First-principles data

According to hybrid DFT (HSE06), monoclinic SrYCuS₃ [P2₁/m] has a theoretical maximum bandgap in the neighbourhood of the Fermi energy of 1.722 eV and a theoretical energy separation between the highest filled and lowest empty states of 1.722 eV. According to r2SCANh, orthorhombic Pb₃O₄ [Pbam] has a theoretical maximum bandgap in the neighbourhood of the Fermi energy of 1.904 eV and a theoretical energy separation between the highest filled and lowest empty states of 1.904 eV. Experiment gives Pb3O4 (red lead, P42/mbc) a band gap of 2.14 eV. According to hybrid DFT (HSE06), a Gd atom occupying a Lu lattice site (Gd_Lu) in hexagonal FrLuS₂ [P6₃/mmc] (1 in 8) has a theoretical maximum bandgap in the neighbourhood of the Fermi energy of 2.826 eV, a theoretical energy separation between the highest filled and lowest empty states of 2.826 eV, a total magnetic moment per cell of 7 Bohr magnetons and a max. atomic spin moment ms of 7.010 Bohr magnetons. According to RS-DDH, sillimanite (Al₂SiO₅) [Pnma] has a theoretical maximum bandgap in the neighbourhood of the Fermi energy of 8.915 eV and a theoretical energy separation between the highest filled and lowest empty states of 8.915 eV. Experiment gives it a band gap of 9.1 eV (single crystal, XPS valence edge plus core-level electron energy loss onset). According to hybrid DFT (HSE06), B substituting for C (site 3 of 3) in KHgC3N3S3 [P21/m] (1 in 12) has a theoretical maximum bandgap in the neighbourhood of the Fermi energy of 1.638 eV, a theoretical energy separation between the highest filled and lowest empty states of 1.533 eV, a total magnetic moment per cell of 1 Bohr magnetons and a max. atomic spin moment ms of 0.367 Bohr magnetons. According to hybrid DFT (HSE06), TeO2 [P212121] has a theoretical maximum bandgap in the neighbourhood of the Fermi energy of 4.238 eV and a theoretical energy separation between the highest filled and lowest empty states of 4.238 eV. In experiments on TeO2 (amorphous), the optical gap is 3.79 eV (bulk glass). At the SOGGA11 level, Pb substituting for Na in Na2Ti6O13 [C2/m] (1 in 4) shows a theoretical maximum bandgap in the neighbourhood of the Fermi energy of 2.870 eV and a theoretical energy separation between the highest filled and lowest empty states of 0.000 eV. In experiments on undoped Na2Ti6O13 (C2/m), the band gap is 3.5 eV (powder). According to DD-PBE0, a neutral vacancy on the S sublattice (V_S) (6-fold site) in β-CsBiS₂ (32-atom cell) has a theoretical maximum bandgap in the neighbourhood of the Fermi energy of 1.806 eV and a theoretical energy separation between the highest filled and lowest empty states of 1.806 eV. In experiments on undoped CsBiS2 (β, CsSbS2 type, P21/c), the band gap is 1.43 eV. According to r2SCAN+D3(BJ)-ATM, a neutral vacancy on the Sc sublattice (V_Sc) (site 2 of 2) in rhombohedral Sc₂GeSe₄ [R3m] (28-atom cell) has a theoretical maximum bandgap in the neighbourhood of the Fermi energy of 0.327 eV and a theoretical energy separation between the highest filled and lowest empty states of 0.000 eV. According to DFT (r2SCAN), a neutral vacancy on the In sublattice (V_In) (site 4 of 5) in trigonal ordered In₀.₆₂₅Ga₀.₃₇₅Se₀.₆₂₅S₀.₃₇₅ [P3m1] (48-atom cell) (remark: doubtful: the moment doesn't fit the electron count, so bands are partly filled on this k-mesh) has a theoretical maximum bandgap in the neighbourhood of the Fermi energy of 0.350 eV and a theoretical energy separation between the highest filled and lowest empty states of 0.000 eV. According to optB86b-vdW, a Pd atom occupying a Cu lattice site (Pd_Cu) (site 1 of 2) in kesterite Cu₂ZnGeS₄ [I4̄] (1 in 8) (remark: doubtful) has a theoretical maximum bandgap in the neighbourhood of the Fermi energy of 0.483 eV. In experiments on undoped Cu2ZnGeS4 (I-4), the band gap is 2.25 eV (single crystal, spectroscopic ellipsometry at room temperature). According to hybrid DFT (HSE06), a Mo atom occupying a Cu lattice site (Mo_Cu) in chalcopyrite CuGaSe₂ (1 in 8) has a theoretical maximum bandgap in the neighbourhood of the Fermi energy of 0.520 eV and a theoretical energy separation between the highest filled and lowest empty states of 0.000 eV. As measured, undoped CuGaSe2 (chalcopyrite, I-42d) has a band gap of 1.7 eV.